1. monoclinic GePdY₂ in P2₁/m: v2-sregTM density of states within about 0.2 eV of the Fermi level 0.362 states/eV per atom
2. orthorhombic ClFeO₄W in Pmmn, spins up-up-down-down: r2SCAN+rVV10 theoretical band gap 1.95 eV
3. monoclinic NbS₂SeSnTe in Cm: r2SCAN theoretical band gap 0.00 eV
4. tetragonal As₂Ca₂Cl₂OTi₂ in I4/mmm, +1.5% biaxial strain in the (001) plane: PBEsol+DMFT largest lasting moment of a d shell in the paramagnet 0.370 μB, largest instantaneous moment of a d shell 1.503 μB, mass enhancement of the quasiparticles 1.468
5. triclinic C₇H₈O₂Te in P1̄, at 4 GPa: r2SCAN+D3(BJ) longest distance from O to its first shell of neighbours 1.423 Å, change in volume -17.06 %
6. monoclinic Cd₄Cs₂KP₄Rb in C2/m, -1% biaxial strain in the (010) plane: r2SCAN hole mass (harmonic mean over directions) 0.141 m_e, energy relative to the unstrained cell 1.535 meV/atom, mean in-plane stress, positive in tension -0.674 GPa
7. rhombohedral BaGa₂HfO₆ in R3̄: r2SCAN density 6.085 g/cm³, mean distance to the nearest neighbour 2.043 Å, lattice constant a 5.252 Å, lattice constant c 18.89 Å, mean distance from the Ga site to its 3 nearest neighbours 1.956 Å
8. HP1-silicon disulfide in P2₁/c, +3.6% shear strain between [010] and [100]: HSE06+D3 theoretical smallest direct gap 4.529 eV, hole mass (harmonic mean over directions) 1.541 m_e, energy relative to the unstrained cell 0.543 meV/atom, shear stress 0.203 GPa
9. monoclinic O₂SnZn in P2₁/m: r2SCAN+rVV10 theoretical band gap 1.06 eV
10. monoclinic C₅FeSe₅ in C2/c: r2SCAN+rVV10 theoretical band gap 1.70 eV
11. tetragonal Mo₆SiSn in P4/mmm: PBEsol volume 15.4 Å³/atom
12. tetragonal barium zirconium sulfide: HSE06 theoretical smallest direct gap 1.798 eV, shear modulus (Hill average) 35.64 GPa, Young's modulus (Hill average) 92.49 GPa, elastic constant C11 115.9 GPa, elastic constant C12 46.72 GPa, elastic constant C13 52.62 GPa; vs measured: BaZrS3 (Pnma): Young's modulus = 84.2 GPa (single crystal, nanoindentation); BaZrS3 (perovskite, Pnma): band gap = 1.73 eV (direct, UV-Vis and photoluminescence)